At the r2SCAN, of the electrons alone, at long wavelengths level, rhombohedral perovskite BiAlO₃ shows a linear birefringence of 0.061 and a refractive index of 2.338. According to r2SCAN+U, CuPtO2 in Pmna has a largest atomic magnetic moment of 0.59 μB, a saturation magnetisation μ_0M_s of 0.00 T and an E(lowest non-FM order) − E(FM) of -31 meV per magnetic atom. According to r2SCAN+rVV10, the (100) surface of Li2AgSb in F-43m has an E_surf of 0.84 J m⁻². According to DFT-r2SCAN, ZrTiB4 in P6/mmm has a magnetization M of 0.00 μB per atom. At the Boltzmann equation in PET-MAD, on a structure that the potential relaxed and DFT didn't, with S's mass set to 4 level, osmium(IV) sulfide (OsS₂) in Pa3̄ (temperature: 300, mass of: S, mass: 4.0) shows a coherence fraction κC/κL at 300 K (MLIP, BTE, one element's mass changed) of 0.49 %, a four-phonon scattering fraction for heat-carrying phonons at 300 K (BTE, MLIP, one element's mass changed) of 2.1 %, a phonon MFP at 50% κL accumulation at 300 K from the MLIP-based BTE with the atomic mass of one element modified of 341.8 nm, a κL along a at 300 K (MLIP + BTE, one element's mass changed) of 71.27 W/(m·K), a BTE-calculated LTC along the b axis at 300 K using a machine-learned force field with one element assigned a different mass of 71.27 W/(m·K) and a c-axis κL at 300 K (MLIP, phonon BTE, one element's mass modified) of 71.27 W/(m·K). According to r2SCAN+rVV10, SbAs in Pnma has a mean atomic volume of 26.5 Å^3/atom. In experiments on SbAs (R-3m), the volume is 25.35 Å³/atom (diffraction). According to DFT-r2SCAN, Tl₃Nb₄O₈ in P6̄m2 has a ρ_calc of 8.27 g/cm^3, a signed distance to the hull of all other phases (positive above) of 115 meV/atom, an E_coh of 5.77 eV per atom and a density of states at the Fermi level of 0.34 per eV per atom. At the G₀W₀@r2SCAN (with r2SCAN's spin-orbit coupling added) level, wurtzite magnesium telluride in P6₃mc shows a theoretical spin-orbit-corrected G0W0 minimum direct gap of 3.88 eV and a theoretical offset of the smallest direct gap above the band gap in G0W0 with SOC of 0.00 eV. At the DFT-HSE06 level, Sn3WO6 in P-1 shows a theoretical VBM–CBM gap of 2.82 eV. According to DFT-r2SCAN, Sc₂SiBSe in P6̄m2 (spin-orbit: if heavy) has a minimum over directions of the phonon-limited resistivity ρ at 300 K (r2SCAN, with SOC correction if any) of 10.12 μΩ·cm, a resistivity along the most resistive direction divided by that along the least resistive (r²SCAN, any spin-orbit correction included) of 6.82, a phonon-limited electrical resistivity at 77 K from the Ziman formula of 1.12 μΩ·cm, a d ln ρe-ph/dT at T = 300 K (r2SCAN, SOC-corrected where applicable) of 0.430 % per K, a r2SCAN Drude scattering time τ of electrons at 300 K, including any SOC correction of 17.9 fs and a Drude plasma frequency from r2SCAN, SOC-corrected where applicable of 4.40 eV. At the DFT-HSE06 level, Pb₄CuSe₄Br in P3m1 (wavelength: 248) shows a HSE06 refractive index at 248 nm of 1.42 and a double refraction at 248 nm calculated from HSE06 hybrid-functional bands of 0.056. At the r2SCAN+rVV10 level, NiHg4As4P6 in F-43m shows a ρ_calc of 7.04 g/cm^3, a signed distance to the hull of all other phases (positive above) of 122 meV/atom, an E_coh of 2.73 eV per atom and a density of states at the Fermi level of 0.01 per eV per atom. At the DFT-r2SCAN level, PdPtSe₂ in P4₂/m shows an enthalpy of formation of -0.38 eV per atom. At the Boltzmann equation in PET-MAD, on a structure that the potential relaxed and DFT didn't level, Pt₂TiO₆ in P4₂/mnm (temperature: 300, grain: 50) shows an off-diagonal fraction κOD/κL at 300 K (phonon Boltzmann transport, MLFF) of 1.10 %, a MLIP-BTE ratio of four-phonon to total scattering for heat-conducting modes at T = 300 K of 3.9 %, a phonon mean free path at 50% cumulative lattice thermal conductivity at 300 K (BTE, machine-learning potential) of 86.2 nm, an a-axis lattice thermal conductivity at 300 K (BTE, machine-learned potential) of 27.18 W/(m·K), a κL along b at 300 K (BTE, MLIP) of 27.18 W/(m·K) and a MLIP-based BTE lattice thermal conductivity along c at 300 K of 34.06 W/(m·K). According to phonons at Γ and the response to a field (r2SCAN+rVV10), BiIrSe₃ in Pnma (temperature: 600, bands: hse06, carriers: electrons, doping: 19) has an ε_static as supplied to AMSET of 31.5 and an effective phonon energy for polar optical scattering of 12 meV. According to DFT-r2SCAN, A-type scandium sesquioxide has an incompressibility of 184 GPa. When Sc2O3 (Ia-3) is measured, the bulk modulus is 154 GPa. At the r2SCAN's bands fitted to HSE06's (with spin-orbit coupling) level, AgIn₅Te₈ in P4̄2m shows a HSE06+SOC band gap of the bands used of 0.89 eV. At the r2SCAN+U level, Sm₇Mo₇O₃₀ in R3̄ shows a ρ_calc of 6.70 g/cm^3 and a signed distance to the hull of all other phases (positive above) of 30 meV/atom. At the DFT-r2SCAN level, cubic perovskite BaFeO₃ shows a largest atomic magnetic moment of 3.29 μB, a saturation magnetisation μ_0M_s of 0.76 T, an absolute value of the spin polarization at EF of 98 % and an E(lowest non-FM order) − E(FM) of 14 meV per magnetic atom. When it is measured, the saturation moment per atom is 0.7 μB (cubic perovskite, powder, in a saturating field, magnetisation). At the DFT-r2SCAN level, Th3P4-type La₃S₄ shows an incompressibility of 79 GPa. In experiments on it, the bulk modulus is 71.3 GPa (experimental value quoted in Table 1). At the DFT-r2SCAN level, YB in Cmcm (spin-orbit: if heavy) shows a logarithmic average phonon frequency ω_log in r2SCAN, including any spin-orbit correction of 25.1 meV, a London magnetic penetration depth of the defect-free crystal (r2SCAN plus any SOC correction) of 52 nm, a ξ0 (clean limit, r2SCAN + any SOC correction) of 619 nm, a superconducting gap variation across the Fermi surface (r2SCAN, SOC-corrected where applicable) of 104 % and an electron–phonon coupling constant times mean square phonon energy (r2SCAN, including any spin–orbit correction) of 675 meV². At the isotropic Eliashberg theory in r2SCAN level, Ti₃GeN₂ in P6₃/mmc shows an isotropic Eliashberg Tc (r2SCAN, SOC-corrected where applicable) of 3.1 K. At the DFT-r2SCAN level, In8Pb2Sn in P-3m1 shows a ρ_calc of 7.99 g/cm^3, an E_coh of 2.52 eV per atom and a density of states at the Fermi level of 0.473 per eV per atom. According to DFT-r2SCAN, GdYCu₂O₄ in P3̄m1 has a largest atomic magnetic moment of 6.85 μB, a saturation magnetisation μ_0M_s of 0.00 T and an E(lowest non-FM order) − E(FM) of -5 meV per magnetic atom. At the DFT-r2SCAN level, Li2PdSc4Si8O24 in P-1 shows a mean atomic volume of 12.0 Å^3/atom. At the r2SCAN's bands fitted to HSE06's (with spin-orbit coupling) level, Hg₂W₃MoSe₆S₂ in R3̄m shows a HSE06+SOC band gap of the bands used of 0.60 eV. According to a learned potential, harmonic, on a structure that the potential relaxed and DFT didn't, LiAuGe₂Cl₆ in Pa3̄ has a lowest Γ-point optical phonon frequency from a machine-learned potential (negative if imaginary) of 24 cm^-1, a maximum phonon frequency at Γ from a machine-learned interatomic potential (no NAC) of 404 cm^-1, a lowest phonon frequency at cell-doubling wavevectors from a machine-learning potential (negative if imaginary) of 24 cm^-1, a frequency of the most unstable phonon mode with a machine-learned interatomic potential (negative, or 0 if all modes are stable) of 0 cm^-1, a phonon ω_max (MLIP) of 407 cm^-1 and an average vibrational frequency calculated with a machine-learned force field of 178 cm^-1. According to DFT-PBEsol, Zr₃Ti₂Ir₃ in P6₃/mcm has an incompressibility of 183 GPa. At the DFT-r2SCAN level, FeB2 in P6/mmm shows a ρ_calc of 5.74 g/cm^3 and an E_coh of 5.61 eV per atom. At the Boltzmann equation in PET-MAD, on a structure that the potential relaxed and DFT didn't level, MgSe in P42/mnm (temperature: 300) shows an average phonon thermal conductivity at 300 K from Boltzmann transport with an ML potential of 9.93 W/(m·K), a BTE-calculated κ_latt in the direction of easiest heat flow at 300 K (ML interatomic potential) of 12.23 W/(m·K), a smallest eigenvalue of κ_lat (ML potential, phonon BTE, T = 300 K) of 8.78 W/(m·K), a ratio of largest to smallest principal lattice thermal conductivity at 300 K from the phonon Boltzmann equation with a machine-learnt potential of 1.39, a MLIP-BTE average κ_lat at 300 K with no isotope scattering of 10.42 W/(m·K) and a mode-averaged relative phonon linewidth ⟨Γ/ω⟩ (MLFF + BTE, 300 K) of 1.14 %. According to r2SCAN+U with independent particles and G0W0's gap, Fe₂Pt₂O₇ in P1̄ (gap: G0W0, wavelength: 589, thickness: 500) has a spread in the absorption edge across light polarizations of 0.15 eV, an α(589 nm) of 0.16 per μm, a theoretical maximum solar cell efficiency for a film 500 nm thick of 15.8 % and an ε∞ (IPA) of 7.28. At the r2SCAN+U level, MgTiTeO₆ in P312 shows a ρ_calc of 4.87 g/cm^3.